Crystal, Symmetry, Method, Static dielectric constant κ, lab value
Ag2Ta4O11, R-3c, r²SCAN, 75.2, -
ScAlCO, P6_3mc, r²SCAN, 19.2, -
CaLaCrMoO6, Pc, "r²SCAN+U, with HSE06's ε∞", 20.4, -
ordered HfGe0.5Si0.5O4, I-4, HSE, 14.7, -
Hf3SnO8, P-1, r²SCAN, 18.9, "Hf3SnO8 (alloy, Pbcn): static permittivity 13 (dielectric measurement)"
Y3U2O10, C2/m, "r²SCAN, with PBEsol+U's ε∞", 73.2, -
Ca2Bi2O5, P-1, r²SCAN, 21.1, -
Sr2Hf3O8, C2/m, r²SCAN, 14.2, -
PbSn(BO3)2, R-3, r²SCAN, 14.4, -
MgMnO3 ilmenite, -, HSE, 12.5, -
Al4GeO8, C2/m, HSE, 8.3, -
BaTeO3, P21/m, HSE, 15.9, "BaTeO3 (phase not stated): static permittivity 10 (ceramic, microwave frequency)"
ordered Hf0.5Zr0.5O2, P2_1/c, r²SCAN, 30.3, "Hf0.5Zr0.5O2 (alloy): static permittivity 61 (10 nm film, 1 kHz, zero bias, oxygen-deficient (0.1 s ozone dose), mixed orthorhombic/tetragonal, small-signal capacitance)"
fresnoite (Ba2TiSi2O8), -, r²SCAN, 13.6, "static permittivity 15 (fresnoite, tetragonal, single crystal, along a, constant stress)"
ZnIn2GeO6, R3, r²SCAN, 14.7, -
wolframite indium tantalate, P2/c, r²SCAN, 17.1, -